Computed values

CaTiGa in P4/nmm / PBEsol / single-crystal elastic constant C33 69.85 GPa / single-crystal elastic constant C44 25.22 GPa / direction-averaged Drude plasma frequency 2.654 eV / in-plane Drude plasma frequency 3.054 eV / free-carrier plasma energy in the c direction 1.578 eV / direction-averaged resistivity scaling figure of merit (ρ_0λ) 19.86 10⁻¹⁶ Ω m²
RbTaSBr4 in C2 / r²SCAN+D3(BJ)+SOC / formation enthalpy -1.5 eV/atom
CoIrPt₈ in P4/m / HSE06 (remark: doubtful) / maximum phonon frequency at Γ (simulation cell) 199.0 cm^-1
AgIn₂NaSe₃Te in P1 / LMBJ / direction-averaged hole mass m_h (harmonic mean) 0.685 m_0
Cu₃Ti in Fm3̄m, constrained to the VCu₃ lattice / MACE-MPA-0 (machine-learned potential) / softest optical mode frequency at q = 0 (negative if unstable) 153.9 cm^-1
ZnCd2Se3 in P3m1, -3% uniaxial strain along [0001] / HSE06 / calculated bandgap energy 1.6 eV [measured: unstrained ZnCd2Se3 (alloy, P63mc): band gap 1.99 eV (295 K, photoluminescence)]
InGeTe in R-3m / r²SCAN+rVV10 / theoretical density 5.606 g/cm³ / average distance from each atom to its closest neighbor 2.657 Å / unit-cell edge length a 4.190 Å / cell parameter along the c axis 36.82 Å / average nearest-neighbor distance at the 4-coordinate Ge site 2.558 Å
ordered Cs₁.₅Rb₀.₅S in P4̄m2 / PET-MAD-S 1.6 (machine-learned potential) / average volume per atom 44 Å³ per atom
ScAgCuCd in F-43m / SevenNet-l3i5 (machine-learned potential) / bulk elastic modulus 83 GPa
P₄RuSn₄ in P1 / HSE06 / formation enthalpy -0.2 eV/atom
BeHg2Zn2Se5 in I-4m2, +2.4% uniaxial strain along [100], other dimensions held / N12-SX / calculated minimum direct band gap 1.256 eV
BeMgSe₂Te₄Zn₄ in Cm / r2SCAN / maximum phonon frequency at Γ (simulation cell) 414.5 cm^-1 / mixing energy relative to BeZn₂SeTe₂ and MgZn₂SeTe₂ in the Imm2 structure 3.547 meV atom⁻¹
YRuO3 in Pnma / MS-PBEl (remark: doubtful: it includes the strain energy of another functional's geometry) / formation enthalpy -2.1 eV/atom
3R-tungsten disulphide in R3m, uniaxial strain ε = +1% along [112̄0] / PET-OMat-S+D3(BJ) (machine-learned potential) / average volume per atom 18 Å³ per atom [measured: unstrained WS2 (R3m): volume 17.74 Å³/atom (diffraction)]
Ca₂SiTe₄ in I4̄2m / r2SCAN / theoretical density 3.482 g/cm³ / average distance from each atom to its closest neighbor 2.678 Å / unit-cell edge length a 7.626 Å / cell parameter along the c axis 10.15 Å / average nearest-neighbor distance at the 4-coordinate Ca site 3.073 Å
CSi₂Sn in Fmm2 / BEEF-vdW / average volume per atom 19 Å³ per atom
Cl₃Cs₂I₃Te in Fmm2 / mBJ / electron effective mass 0.68 m_0
F₂LiMn₃S₄ in P3̄m1, uniaxial strain ε = +1% along [112̄0] / r2SCAN / DOS within ~0.2 eV of E_F 0.259 states/eV per atom / spin polarisation in the vicinity of the Fermi level 95.53 % / maximum local spin moment 4.157 μB
Ga₂MgSc in P4/mmm / PBEsol / bulk elastic modulus 74 GPa
Ag2ZnSiS2TeSe in P1 / PBEsol / direction-averaged hole mass m_h (harmonic mean) 0.709 m_0 / VRH shear modulus G 18.94 GPa / E_VRH 51.49 GPa / maximum phonon frequency at Γ (simulation cell) 481.0 cm^-1 / mixing energy relative to Ag₂ZnSiS₂Te₂ and Ag₂ZnSiS₂Se₂ in the C2 structure 3.056 meV atom⁻¹ / Poisson's ratio (Voigt–Reuss–Hill average) 0.359
Ag₂AuSrY₂ in I4mm / r2SCAN / DOS within ~0.4 eV of E_F 0.645 states/eV per atom / maximum phonon frequency at Γ (simulation cell) 156.0 cm^-1
GeHfO₇SiSn in P1 / r2SCAN (remark: without LO-TO splitting) / highest optical phonon frequency at Γ 953 cm^-1
AsAuCa in P6₃mc / BEEF-vdW / VRH shear modulus G 23.79 GPa / E_VRH 62.11 GPa / single-crystal elastic constant C11 120.9 GPa / single-crystal elastic constant C12 74.16 GPa / single-crystal elastic constant C13 17.78 GPa / single-crystal elastic constant C33 66.17 GPa
Ti3Co in P63/mmc / HSE06 / formation enthalpy 0.2 eV/atom